How well do first-principles methods describe defect stannite ZnIn2Se4 (I-42m)?

Lattice constant c: calculated: GGA-PBEsol 11.27 Å; r2SCAN meta-GGA 11.44 Å; GGA-PBE 11.54 Å | experiment: 11.449 Å (defect zincblende, MgIn2Te4 type); 11.421 Å (powder X-ray diffraction)
Lattice constant a: calculated: r2SCAN meta-GGA 5.809 Å; GGA-PBE 5.859 Å; GGA-PBEsol 5.738 Å | experiment: 5.71 Å (defect zincblende, MgIn2Te4 type); 5.711 Å (powder X-ray diffraction)